compound	space group	system	functional	remark	result	experimental value
platinum magnesium selenide (PtMgSe2)	C2/m	-	DFT (PBE)	-	heat of formation -0.66 eV/atom	-
Ga2NAs	P-4m2	under +3.38% shear between [100] and [001]	revPBE	-	elastic strain energy 3.788 meV per atom; τ_shear 2.031 GPa	-
B3NPAs	P3m1	-	DFT (PBEsol)	-	elastic stiffness coefficient c33 493.7 GPa; elastic stiffness coefficient c44 133.0 GPa; Poisson's ratio (Hill) 0.251; empirical Vickers hardness estimate 16.39 GPa; polycrystalline longitudinal sound velocity 8.959 km/s; transverse sound velocity vt of the polycrystalline aggregate 5.164 km/s	-
ordered Bi2S1.5Te1.5	C2/m	-	r2SCAN+D3(BJ)	-	calculated Eg 0.15 eV	Bi2S1.5Te1.5 (alloy, R-3m): band gap 0.2 eV (ARPES at 10-80 K)
lanthanum nickel aluminum oxide (La2NiAlO6)	C2/m	-	MACE-MPA-0 (machine-learned potential)	-	bulk modulus K 147 GPa	-
Ta2Nb4AsP5	Cm	+2% uniaxial strain along [010]	r2SCAN meta-GGA	-	cell parameter a 11.90 angstrom; b-axis lattice constant 3.409 angstrom; unit cell dimension c 10.02 angstrom; crystallographic density Dx 8.202 g/cm3; mean nearest-neighbour (NN) spacing 2.544 angstrom; shortest center-to-vertex distance in the Ta coordination polyhedron 2.538 angstrom	-
Zn3HgS2Te2	P3m1	(0001) in-plane biaxial strain of -0.5%	Stillinger-Weber (force field)	-	elastic strain energy 0.655 meV per atom; ⟨σ∥⟩ (tension positive) -0.824 GPa	-
2H-Au	-	-	r2SCAN meta-GGA	doubtful	average DOS within approximately ±0.2 eV of the Fermi level 0.290 states/eV per atom	-
iridium cobalt silicide (IrCoSi4)	R-3m	-	PET-OMat-S (machine-learned potential)	-	bulk modulus K 167 GPa	-
Nb2CN	P4/nmm	-	DFT-LDA	doubtful	average DOS within approximately ±0.4 eV of the Fermi level 0.460 states/eV per atom	-
B1 MgO	-	[110] axis strained by +1.5%, remaining dimensions unchanged	DFT (PBE)	-	ε(0) 11.3	unstrained MgO (Fm-3m): static permittivity 9.7 (298 K)
rock-salt PbSe	Fm-3m	(111) biaxial strain, ε∥ = +1%, ε⊥ = 0	DFT-LDA	-	elastic strain energy 1.961 meV per atom; ⟨σ∥⟩ (tension positive) 1.230 GPa	-
σ-Ni2P2O7	P21/c	-	DFT (PBE)	not the ground state	largest local magnetic moment (spin contribution) 1.658 μ_B	-
HfTi2	C2/m	-1.2% uniaxial strain along [001]	DFT (PBE)	-	cell parameter a 10.97 angstrom; b-axis lattice constant 3.073 angstrom; unit cell dimension c 6.985 angstrom; crystallographic density Dx 7.962 g/cm3; mean nearest-neighbour (NN) spacing 2.913 angstrom; shortest center-to-vertex distance in the Hf coordination polyhedron 2.966 angstrom	-
GeSi13	R3m	-3% uniaxial strain along [1-100]	GFN1-xTB (tight binding)	-	atomic volume 21.8 Å³ per atom	-
barium oxide (BaO2)	Pnma	-	r2SCAN meta-GGA	doubtful	me* 1.70 mₑ	-
ZrSnGe4Si2O16	Cm	-	DFT (PBEsol)	-	me* 0.32 mₑ	-
Pt2STe	-	sheet, +1% uniaxial strain along a shortest lattice vector, other dimensions held	r2SCAN meta-GGA	doubtful	electron work function 4.72 eV	-
GeSnSSe	R3m	(0001) in-plane biaxial strain of +1%	DFT (PBEsol)	-	cell parameter a 4.016 angstrom; unit cell dimension c 19.67 angstrom; crystallographic density Dx 5.484 g/cm3; mean nearest-neighbour (NN) spacing 2.742 angstrom; shortest center-to-vertex distance in the Ge coordination polyhedron 2.720 angstrom; distance from Ge to its farthest first-shell neighbor 2.836 angstrom	-
B2 AlNi	-	(111) in-plane biaxial strain of -0.75%	PET-MAD-S 1.6 (machine-learned potential)	-	atomic volume 11.6 Å³ per atom	unstrained AlNi (Pm-3m): volume 11.96 Å³/atom (diffraction)
NiHgF3	Pm-3m	no spin	BLYP+U	doubtful: it includes the strain energy of another functional's geometry	energy with respect to the ferromagnetically initialized state 2955 meV per Ni atom	-
SnWS2Te2	Cm	-	rev-vdW-DF2	doubtful: it includes the strain energy of another functional's geometry	heat of formation -0.21 eV/atom	-
nickel manganese germanide (Ni4MnGe3)	I4/mmm	-	DFT (PBEsol)	doubtful	average DOS within approximately ±0.2 eV of the Fermi level 1.197 states/eV per atom	-
15R-SiC	R3m	-	DFT (PBEsol)	-	frequency of the lowest Γ-point optical mode (negative values denote imaginary frequencies) 161.4 cm^-1; average high-frequency dielectric constant 7.199; direction-averaged n(0) 2.683; extraordinary minus ordinary refractive index 0.051	electronic permittivity 6.52 (15R, in the basal plane, 300 K), refractive index 2.69 (15R, at 589.5 nm, along c, 300 K); SiC (15-layer polytype, R3m): size of the birefringence 0.0474 (doped, at 584 nm, interference fringes in a prism)
H2NiSO5	C2/c	+1% uniaxial strain parallel to [001]	DFT-LDA	-	largest local magnetic moment (spin contribution) 1.599 μ_B	-
indium aluminum oxide (InAlO3)	R3c	(0001) in-plane biaxial strain of +0.75%	SevenNet-0 (machine-learned potential)	-	atomic volume 10.7 Å³ per atom	-
CsKPdBr4	Pmmm	+4.5% shear strain between [100] and [010]	DFT (PBE)	-	elastic strain energy 0.867 meV per atom; τ_shear 0.153 GPa	-
Zn4STe2Se	Pmm2	-	Stillinger-Weber (force field)	-	Hill shear modulus 32.61 GPa; aggregate Young's modulus Y (VRH) 86.28 GPa; Poisson's ratio (Hill) 0.323; polycrystalline longitudinal sound velocity 4.885 km/s; transverse sound velocity vt of the polycrystalline aggregate 2.498 km/s; θD from elastic constants 285.2 K	-
Sr2TeCl2	Ibam	-	PBE+D3(BJ)	-	atomic volume 38.5 Å³ per atom	-
Hf2Nb2CrN5	I4/mmm	-2.4% biaxial strain in the (001) plane	DFT (PBE)	-	average DOS within approximately ±0.2 eV of the Fermi level 0.369 states/eV per atom; spin polarisation in the vicinity of the Fermi level 14.07 %; largest local magnetic moment (spin contribution) 2.179 μ_B	-
indium gallium aluminum arsenide (InGaAlAs3)	P3m1	-0.75% uniaxial strain parallel to [11-20]	PBEsol0	-	calculated Eg 1.22 eV	-
ordered CoSi0.5Ge0.5	P4/mmm	+1% uniaxial strain parallel to [110]	DFT (PBEsol)	-	cell parameter a 4.010 angstrom; unit cell dimension c 2.805 angstrom; crystallographic density Dx 8.048 g/cm3; mean nearest-neighbour (NN) spacing 2.447 angstrom; shortest center-to-vertex distance in the Co coordination polyhedron 2.447 angstrom; distance from Co to its farthest first-shell neighbor 2.447 angstrom	-